formula & space group & method & result & experimental value \\
\hline
SrIn2O4 & Pnma & HSE06 & lattice constant a 9.847 Å; lattice constant b 3.268 Å; lattice constant c 11.514 Å & a = 9.809, b = 3.265, c = 11.449 Å (diffraction, on the paper's own axes) \\
LaTe$_3$ & Cmcm & r2SCAN & lattice constant a 4.451 Å; lattice constant b 27.229 Å; lattice constant c 4.405 Å & a = 4.404, c = 4.421 Å (single crystal, synchrotron X-ray diffraction, on the paper's own axes) \\
L12 Rh$_3$Zr & - & r2SCAN & energy of formation -0.74 eV/atom & - \\
KB6 & Pm-3m & r²SCAN+D3 & volume 10.6 Å³/atom & - \\
Gd3Ga5O12 & Ia-3d & PBE & lattice constant a 12.509 Å & a = 12.383 Å (garnet, single crystal, Czochralski-grown, slightly contaminated during growth) \\
perovskite TiEuO$_3$ & Pm-3m & optB86b-vdW & elastic constant C33 354 GPa; elastic constant C44 96.1 GPa; elastic constant C66 96.1 GPa & C44 = 116.3 GPa (cubic perovskite, single crystal, 288 K, resonant ultrasound spectroscopy) \\
InAgCs$_2$Cl$_6$ double perovskite & - & HSE06 & computed band gap 2.58 eV & - \\
NZP-type RbTi$_2$P$_3$O$_{12}$ & - & r²SCAN+rVV10 & computed band gap 3.23 eV & - \\
AlCaLiF$_6$ (LiCAF) & - & HSE06+D3 & energy of formation -3.77 eV/atom & - \\
β-SeCl$_4$ & - & PBEsol & energy of formation -0.44 eV/atom & formation enthalpy = -0.396 eV/atom (monoclinic) \\
IrO2 & P42/mnm & RPBE & spin moment of Ir 0.00 μB & - \\
In$_2$Ag$_2$GeSe$_6$ & Cc & revPBE & lattice constant a 13.225 Å; lattice constant b 7.807 Å; lattice constant c 13.172 Å; cell angle β 108.96 degrees & a = 12.692, b = 7.492, c = 12.644 Å (on the paper's own axes) \\